First-principles data

## CSi3 (P3m1), (11-20) surface, 10.1 Å film
r²SCAN results
calculated bandgap energy: 0.00 eV

## RbKBa<sub>6</sub> (P-6m2)
RPBE results
density of states within about 0.4 eV of the Fermi energy: 1.110 states/eV per atom
highest Gamma-point phonon wavenumber of the calculated cell: 96.04 cm^-1
energy relative to the composition-weighted average of KBa<sub>3</sub> and RbBa<sub>3</sub> in their P63/mmc forms: 0.872 meV/atom

## CaAl2Si2, (11-20) film, about 8 Å thick
GGA-PBE results
electron affinity: 3.49 eV

## TiMoAl<sub>6</sub> (C2/m), neutral aluminum monovacancy (next to 8 Al, 2 Mo and 2 Ti), 24-atom cell, from the pure elements
rev-vdW-DF2 results
remark: doubtful: it includes the strain energy of another functional's geometry
E<sub>f</sub>: 1.71 eV

## TaNbN<sub>2</sub>, (10-10)-oriented slab, about 10 Å thick
LDA results
vacuum work function: 4.49 eV

## cubic barium stannate, potassium on the barium site, 25% K
PBEsol0 results
remark: doubtful
calculated width of the largest electronic gap close to E<sub>F</sub>: 1.973 eV
net spin magnetic moment per cell: 0.250 Bohr magnetons
maximum atom-resolved spin moment: 0.021 Bohr magnetons
experimental value: undoped BaSnO3 (cubic perovskite, Pm-3m): band gap = 2.95 eV (single crystal, optical transmission)

## zinc-blende GeC (F-43m), neutral Li interstitial, 54-atom cell
LDA results
calculated width of the largest electronic gap close to E<sub>F</sub>: 1.571 eV
calculated highest occupied to lowest unoccupied eigenvalue gap: 0.000 eV

## bismuth phosphate (Cmcm), (100)-oriented surface, 10.5 Å film
MS2 results
electron affinity: 4.07 eV

## TaReSi<sub>4</sub> (C2/m), (100)-oriented surface, 7.9 Å film
PET-MAD-S 1.6 (machine-learned potential) results
surface energy: 1.72 J/m^2

## Cd10Se8TeS (C222)
GGA-PBE results
ΔH<sub>f</sub>: -0.60 eV per atom

## Ga<sub>3</sub>AsSb<sub>2</sub> (I-4m2), (100)-oriented surface, 6.3 Å film
r2SCAN+D4 results
remark: doubtful: it includes the strain energy of another functional's geometry
surface energy: 0.73 J/m^2

## ZrNb2CN2 (Immm)
MACE-MPA-0 (machine-learned potential) results
lowest zone-center optical phonon frequency (negative if imaginary): 100.8 cm^-1

## fcc cobalt, (001)-oriented surface, 20.8 Å film
WC results
remark: doubtful: it includes the strain energy of another functional's geometry
surface energy: 2.90 J/m^2
experimental value: Co (Fm-3m): mean surface energy = 2.282 J/m² (high temperature, near melting point)

## beta-lithium phosphate (Pmn2<sub>1</sub>), silicon on the phosphorus site, 1 in 4
GGA-PBE results
a: 6.162 Å
lattice parameter b: 5.317 Å
unit cell dimension c: 4.911 Å
average distance from the impurity site to the 4 nearest atoms: 1.644 Å
relative variation of the volume per atom: 1.294 %

## Ca<sub>3</sub>GeS (Pnma), nitrogen on the sulfur site, 12.5% N
r²SCAN results
a: 7.582 Å
lattice parameter b: 10.16 Å
unit cell dimension c: 7.033 Å
average distance from the impurity site to the 6 nearest atoms: 2.473 Å
relative variation of the volume per atom: -2.368 %

## MgZn<sub>3</sub>O<sub>4</sub> (Amm2)
GGA-PBE results
remark: doubtful
mean electronic dielectric constant ε<sub>∞</sub>: 4.149

## TaNbO<sub>5</sub> (Pm), neutral oxygen monovacancy (site 5 of 5), 28-atom cell
GGA-PBE results
average outward relaxation of the first-neighbor shell around the defect: 0.312 Å
maximum atomic displacement in the host lattice: 0.372 Å

## ZrGeO4 (Cmmm), (010) surface, 13.5 Å film
GGA-PBE results
mean NN distance: 1.947 Å
film thickness (nucleus to nucleus): 12.87 Å
minimum atomic pair distance r<sub>min</sub>: 1.860 Å

## Ga<sub>2</sub>CS (P3m1), neutral gallium monovacancy (3-fold site), under +2% of biaxial strain in the (0001) plane (on the ordered crystal's own axes), 36-atom cell, from the pure elements
GGA-PBE results
remark: doubtful
E<sub>f</sub>: 4.36 eV

## hexagonal KSn₂AsBr₂ (No. 187), neutral As on the Br site, 24-atom cell, μi = μi(pure element)
PET-OMat-S (machine-learned potential) results
E<sub>f</sub>: 2.28 eV

## CdHgTe<sub>2</sub> (P-4m2)
PET-MAD-S 1.6 (machine-learned potential) results
cell volume per atom: 35.4 Å³ per atom

## Hg<sub>2</sub>GeSe<sub>4</sub> (C2)
HSE06+D3(BJ) results
calculated bandgap energy: 1.19 eV
experimental value: Hg2GeSe4 (I-4): band gap = 1.17 eV (powder, UV-vis diffuse reflectance)

## Ba<sub>3</sub>Zr<sub>2</sub>O<sub>7</sub> (I4/mmm), neutral hydrogen interstitial, 24-atom cell
GGA-PBE results
remark: doubtful: the moment doesn't fit the electron count, so bands are partly filled on this k-mesh
net spin magnetic moment per cell: 0.556 Bohr magnetons
maximum atom-resolved spin moment: 0.019 Bohr magnetons

## HfTiN (Cmmm)
GGA-PBEsol results
bulk elastic modulus: 211 GPa